Calculated properties

| Crystal | Symmetry | System | Method | Remark | Result | experiment |
|---|---|---|---|---|---|---|
| MgHgZn2Se2S2 | Cm | - | optB86b-vdW | - | theoretical band gap 0.9 eV | - |
| GePb5C5Sn | Pmm2 | - | r²SCAN+rVV10 | - | reflectance at 589 nm 37.22 %; extinction coefficient at 589 nm 1.586; real part of the complex refractive index at 193 nm 1.603; extinction coefficient at 193 nm 2.161 | - |
| CH3F2NOS | P-1 | at 1 GPa | DD-r²SCANH | - | theoretical minimum vertical band gap 9.670 eV | - |
| BiO₂ (bismuth oxide) | C2/c | +3% biaxial strain in the (001) plane, other dimensions held | DFT (LDA) | - | hole conductivity effective mass (directional harmonic mean) 3.214 mₑ | - |
| Rh4CuAl5 | P4/mmm | +2.4% biaxial strain in the (001) plane, other dimensions held | DFT-PBEsol | - | strain energy 19.58 meV/atom; mean in-plane stress σ∥ (positive = tensile) 9.548 GPa | - |
| intermetallic Pd₉AgBi₂ | P4/mmm | - | r²SCAN-L | - | density of states N(E) averaged over approximately EF ± 0.4 eV 0.640 states/eV per atom | - |
| C₈H₉NSe | P1̄ | +1.5% biaxial strain in the (001) plane | rVV10 | - | longest N bond length in the first coordination shell 1.040 angstrom; (001) out-of-plane strain -2.627 % | - |
| Pd₂Si (palladium silicide) | P6̄2m | -2% biaxial strain in the (11-20) plane | PET-OMAD-S (machine-learned potential) | - | volume per atom 14 A^3/atom | unstrained Pd2Si (P-62m): volume 13.94 Å³/atom (diffraction) |
| ordered PbMg₃Se₃.₅S₀.₅ | Cm | - | MS0 | - | hole conductivity effective mass (directional harmonic mean) 0.499 mₑ | - |
| intermetallic NiCuAl₂ | P4/mmm | - | BEEF-vdW | - | density of states N(E) averaged over approximately EF ± 0.2 eV 0.221 states/eV per atom; mean Fermi velocity ⟨vF⟩ 9.155 10⁵ m/s | - |
| WSe2 | P-6m2 | at 0.5 GPa | r²SCAN+rVV10 | - | hole conductivity effective mass (directional harmonic mean) 0.893 mₑ | WSe2 (1H monolayer, P63/mmc): hole mass 0.4 m_e (monolayer, doped, scanning SET compressibility) |
| PtIrGeSi | Pm | +1.5% biaxial strain in the (010) plane | DFT-r2SCAN | - | length of lattice vector a 5.618 angstrom; unit-cell parameter b 3.553 angstrom; c-axis lattice parameter 6.226 angstrom; density 13.04 g cm⁻³; average nearest-neighbor distance 2.443 angstrom; shortest bond length from Pt to its first coordination sphere 2.434 angstrom | - |
| intermetallic Ti₃MnPd₄ | P4/mmm | -0.8% biaxial strain in the (001) plane | DFT-r2SCAN | - | (001) out-of-plane strain 1.153 % | - |
| intermetallic Mn₃PtNi₂ | Cmmm | - | SCAN | not the ground state | net magnetic moment μ 2.3 μ_B/atom | - |
| Sr₃In₃Ge₂TaO₁₄ | P321 | - | SevenNet-0+D3(BJ) (machine-learned potential) | - | volume per atom 15 A^3/atom | - |
| AuCuBi₂O₂S₂ | P4̄m2 | - | rev-vdW-DF2 | - | volume per atom 17 A^3/atom | - |